Simulation summary

hexagonal Zr₂AlC (No. 194), lattice parameters set to Nb₂AlC values by WC -> density of electronic states g(E) within roughly 0.2 eV on either side of the Fermi level 0.624 states/eV per atom
hexagonal LuCuSi (No. 186), +1% (0001) biaxial strain by mTASK -> density of electronic states g(E) within roughly 0.2 eV on either side of the Fermi level 0.122 states/eV per atom
cubic Gd₃GaO (No. 221), uniaxially strained by -3.6% along [001], zero transverse strain by GGA-PBEsol (remark: not the ground state) -> density of electronic states g(E) within roughly 0.2 eV on either side of the Fermi level 0.906 states/eV per atom, spin polarisation near the Fermi level -47.08 %, largest atomic spin magnetic moment 6.894 μ_B, energy relative to the unstrained structure 16.25 meV/atom, uniaxial stress (+ tensile, − compressive) -7.466 GPa
monoclinic Au₄AgIn (No. 12), under uniaxial strain of +1.6% in the [001] direction by optB86b-vdW -> density of electronic states g(E) within roughly 0.2 eV on either side of the Fermi level 0.324 states/eV per atom
orthorhombic AgCu₅ (No. 47) by optB88-vdW -> density of electronic states g(E) within roughly 0.2 eV on either side of the Fermi level 0.282 states/eV per atom
tetragonal TaCoGe (No. 129) by AM05 -> density of electronic states g(E) within roughly 0.2 eV on either side of the Fermi level 0.444 states/eV per atom
tetragonal ScHf₂Ir₃ (No. 123) by GGA-PBEsol -> density of electronic states g(E) within roughly 0.2 eV on either side of the Fermi level 0.597 states/eV per atom, Drude plasma energy ħω_p averaged over directions 5.122 eV, intraband plasma frequency ωp (E ∥ ab) 4.139 eV, Drude plasma frequency for light polarized along c 6.667 eV, direction-averaged ρλ 10.90 10⁻¹⁶ Ω m², product of resistivity and electron mean free path in the ab plane 14.52 10⁻¹⁶ Ω m²
Hf2SiN (P63/mmc) by HSE12s+SOC -> density of electronic states g(E) within roughly 0.2 eV on either side of the Fermi level 0.294 states/eV per atom
Sc2GaP (Cmcm) by mBEEF -> density of electronic states g(E) within roughly 0.2 eV on either side of the Fermi level 0.518 states/eV per atom
monoclinic WMoSiGe₃ (No. 8), uniaxially strained by +1% along [100], zero transverse strain by SCAN -> density of electronic states g(E) within roughly 0.2 eV on either side of the Fermi level 0.147 states/eV per atom
rhombohedral Zr₂TiFe₃ (No. 166) by GGA-PBEsol -> density of electronic states g(E) within roughly 0.2 eV on either side of the Fermi level 0.900 states/eV per atom, spin polarisation near the Fermi level -18.66 %, GH 57.19 GPa, Young's modulus (Voigt–Reuss–Hill average) 153.2 GPa, C11 275.7 GPa, C12 114.7 GPa
tetragonal Rb₂PdF₅ (No. 123), +1.2% (100) biaxial strain by HSE06 -> density of electronic states g(E) within roughly 0.2 eV on either side of the Fermi level 0.057 states/eV per atom, energy relative to the unstrained structure 1.333 meV/atom, mean biaxial stress (tension positive) 0.858 GPa
monoclinic La₂Zn₃Al (No. 8), lattice parameters set to Y₂Zn₃Al values by HISS -> density of electronic states g(E) within roughly 0.2 eV on either side of the Fermi level 0.537 states/eV per atom
hexagonal CuIn (No. 194), under uniaxial strain of -3% in the [1-100] direction by GGA-PBEsol -> density of electronic states g(E) within roughly 0.2 eV on either side of the Fermi level 0.427 states/eV per atom, average Fermi velocity 10.26 10⁵ m/s, energy relative to the unstrained structure 2.428 meV/atom, uniaxial stress (+ tensile, − compressive) -1.221 GPa
Sr2AuSi (Amm2) by rev-vdW-DF2 -> density of electronic states g(E) within roughly 0.2 eV on either side of the Fermi level 0.591 states/eV per atom, average Fermi velocity 3.552 10⁵ m/s
Sc3S2 (R-3m), +2.4% uniaxial strain along [0001], other dimensions held by SCAN+rVV10 -> density of electronic states g(E) within roughly 0.2 eV on either side of the Fermi level 0.853 states/eV per atom
MnNi (P-6m2) by LAK (remark: not the ground state; doubtful) -> density of electronic states g(E) within roughly 0.2 eV on either side of the Fermi level 1.416 states/eV per atom, average Fermi velocity 2.760 10⁵ m/s
tetragonal CaCuO₂ (No. 123), under uniaxial strain of +1% in the [100] direction by r²SCAN -> density of electronic states g(E) within roughly 0.2 eV on either side of the Fermi level 0.174 states/eV per atom, average Fermi velocity 6.773 10⁵ m/s, energy relative to the unstrained structure 0.877 meV/atom, uniaxial stress (+ tensile, − compressive) 2.388 GPa
cubic K₂HfRuO₆ (No. 225), lattice parameters set to K₂NbRuO₆ values by rev-vdW-DF2+SOC -> density of electronic states g(E) within roughly 0.2 eV on either side of the Fermi level 0.469 states/eV per atom
tetragonal Ti₂MoNi (No. 123) by r²SCAN -> density of electronic states g(E) within roughly 0.2 eV on either side of the Fermi level 0.886 states/eV per atom
hexagonal zirconium(II) oxide, under uniaxial strain of +1.6% in the [1-100] direction by HSE12 -> density of electronic states g(E) within roughly 0.2 eV on either side of the Fermi level 0.016 states/eV per atom, energy relative to the unstrained structure 3.271 meV/atom, uniaxial stress (+ tensile, − compressive) 5.147 GPa
monoclinic Pd₅Sn (No. 12), +3% (010) biaxial strain by r²SCAN+SOC -> density of electronic states g(E) within roughly 0.2 eV on either side of the Fermi level 0.646 states/eV per atom
Mo2N (Pnnm) by rev-vdW-DF2 -> density of electronic states g(E) within roughly 0.2 eV on either side of the Fermi level 0.641 states/eV per atom
tetragonal dicobalt boride (No. 140), +0.8% (001) biaxial strain by LDA -> density of electronic states g(E) within roughly 0.2 eV on either side of the Fermi level 1.123 states/eV per atom, spin polarisation near the Fermi level -49.83 %, largest atomic spin magnetic moment 0.878 μ_B [measured: unstrained Co2B (tetragonal CuAl2-type, I4/mcm): ordered moment = 0.8 μB (for Co)]